Benchmark for C3H4F3NO (P21/c)

Volume
- calculated, r2SCAN+rVV10: 9.82 Å³/atom
- lab: 10.55 Å³/atom (141 K, diffraction)